{"formula": "KLaNb2O6", "sg": "P4/mmm", "xc": "GGA-PBEsol", "ΔH_f [eV/atom]": -2.8}
{"formula": "Zn2MgO3", "sg": "Cm", "xc": "DFT-LDA", "min. O–1NN distance [Å]": 1.939, "maximum distance from O to its first-shell neighbors [Å]": 1.966}
{"formula": "alpha-GeSe", "sg": "Pnma", "xc": "HSEsol", "calculated E_g^dir [eV]": 1.310, "expt.": "smallest direct gap 1.15 eV (single crystal, room-temperature absorption)"}
{"formula": "Sc4ZnMgO8", "sg": "F-43m", "case": "+2.4% uniaxial strain along [001]", "xc": "GGA-PBEsol", "calculated E_g^dir [eV]": 3.498}
{"formula": "Ta2LiNaSe6", "sg": "Cmmm", "xc": "DFT-LDA", "mean density of states in a window of roughly ±0.2 eV centred on E_F [states/eV per atom]": 0.244}
{"formula": "rock-salt CdTe", "sg": "Fm-3m", "xc": "PET-MAD-S 1.6 (machine-learned potential)", "Debye characteristic temperature from elastic data [K]": 209.6, "expt.": "CdTe (F-43m): Debye temperature 158 K"}
{"formula": "GaGe2SbSe5", "sg": "P3m1", "xc": "MACE-MPA-0 (machine-learned potential)", "remark": "doubtful: it includes the strain energy of another functional's geometry", "ΔH_f [eV/atom]": -0.3}
{"formula": "Al3Hf2C4", "sg": "P63/mmc", "xc": "r²SCAN", "unit-cell parameter a [Å]": 3.324, "c-axis lattice parameter [Å]": 22.05, "density [g/cm3]": 7.647, "average distance from each atom to its closest neighbor [Å]": 2.095}
{"formula": "Al2Ta7TiC6", "sg": "P3m1", "case": "-1% biaxial strain in the (0001) plane", "xc": "PET-OMAD-S (machine-learned potential)", "ΔE vs. the undeformed cell [meV per atom]": 3.200, "average in-plane stress (tensile positive) [GPa]": -4.175}
{"formula": "GeBiGaTe4", "sg": "I-4m2", "xc": "GGA-PBEsol", "mean density of states in a window of roughly ±0.2 eV centred on E_F [states/eV per atom]": 0.559}
{"formula": "Co9NbTaTi", "sg": "P4mm", "case": "-2% biaxial strain in the (001) plane", "xc": "PW91", "mean density of states in a window of roughly ±0.4 eV centred on E_F [states/eV per atom]": 1.179, "ΔE vs. the undeformed cell [meV per atom]": 11.85, "average in-plane stress (tensile positive) [GPa]": -7.833}
{"formula": "naquite (iron monosilicide)", "case": "at 2 GPa", "xc": "GW (G0W0 from PBE)", "remark": "doubtful: the step to a band edge, which was taken from another method's bands, may not hold here", "calculated E_g^dir [eV]": 0.207, "expt.": "FeSi (cubic FeSi (B20), P213) at ambient pressure: smallest direct gap 0.07 eV (single crystal, 7 K, spectroscopic ellipsometry)"}